Computed values

Crystal; Space group; System; Functional; Remark; Result; lab value
Cr₂TiS₄; C2/m; -; r²SCAN; the magnetic order is undecided; "site magnetic moment (max.) 2.97 Bohr magnetons; μ_0M_s 0.75 T; spin polarization ratio at the Fermi energy (absolute value) 16 %; min(E_non-FM) − EFM 1 meV per magnetic atom"; -
ThHf₂Co₉; R-3m; -; r²SCAN; -; net spin moment 0.87 Bohr magnetons per atom; -
BaGa₂SiS₆; P1; -; r²SCAN; -; clamped-ion permittivity ε∞ computed with the r2SCAN functional 5.20; -
CaMg₄Sn₂; P4₂/mnm; -; r²SCAN; -; "shear modulus of elasticity 23 GPa; Young modulus 59 GPa"; -
Li₄Co₃Fe(PO₄)₄; Pm; temperature: 300; Boltzmann equation in PET-OMat, on a structure that the potential relaxed and DFT didn't; -; "mode-averaged relative phonon linewidth ⟨Γ/ω⟩ (MLFF + BTE, 300 K) 6.31 %; off-diagonal share of the lattice thermal conductivity at 300 K in an MLIP-based BTE calculation 23.66 %; relative contribution of four-phonon processes to the scattering of heat-carrying modes at 300 K, from the Boltzmann transport equation with a machine-learned potential 10.9 %; phonon mean free path at 50% cumulative lattice thermal conductivity at 300 K (BTE, machine-learning potential) 9.0 nm"; -
TeSeO4; Ima2; -; HSE; -; "optical dielectric constant 3.95; lowest zone-center optical phonon frequency 36 cm^-1; maximum phonon frequency ω_max at Γ (with NAC) 880 cm^-1"; -
Zn2TeS; Cm; -; HSEsol; -; static dielectric constant 9.4; -
Ca₂LaAuF₈; I4/mmm; -; Boltzmann equation in r2SCAN; -; ⟨Γ/ω⟩ (phonon BTE, r2SCAN, 300 K) 8.80 %; -
GeS; Cmc2₁; -; r2SCAN+rVV10; -; "band strength A of the most intense infrared absorption 378 km/mol per formula unit; volume-normalised total infrared band strength 22.31 km/mol per Å³; strongest IR peak intensity normalized to the sum of all IR intensities 40 %; highest Γ-point phonon frequency without LO–TO splitting 312 cm^-1"; -
orthorhombic LaFeO₃; Pnma; -; r2SCAN+U; -; "site magnetic moment (max.) 3.93 Bohr magnetons; μ_0M_s 0.00 T; min(E_non-FM) − EFM -239 meV per magnetic atom"; ordered moment = 4.65 μB (for Fe, 43 K, neutron powder diffraction), saturation magnetisation = 0.00829 T (orthoferrite (perovskite), 298 K, weak net moment of canted antiferromagnet)
HfSe3; P21/m; start: HSE06; GW (G0W0@HSE06); -; calculated E_gap 1.00 eV; band gap = 1.02 eV
Ba2Nb5O9; P4/mmm; -; r²SCAN; -; "λep⟨(ħω)²⟩ in r²SCAN, including any correction for spin–orbit coupling 363 meV²; α²F-weighted log-average phonon energy from r2SCAN, including any correction for SOC 33.3 meV"; -
zincblende InAs(100); -; -; r2SCAN+rVV10; -; specific surface energy 0.87 J/m^2; InAs (F-43m): surface energy = 0.43 J/m² (single crystal, (110) face, indentation)
DyTh₃Pd₁₂; P-3m1; -; r2SCAN, from the optical spectrum; -; Drude plasma frequency 3.16 eV; -
spinel MnCr2S4; Fd-3m; -; r²SCAN; -; bulk modulus K 88 GPa; -
NdRu2B2; Fddd; spin-orbit: if heavy; isotropic Eliashberg theory in r2SCAN; -; superconducting Tc within the isotropic approximation to Eliashberg theory 1.0 K; -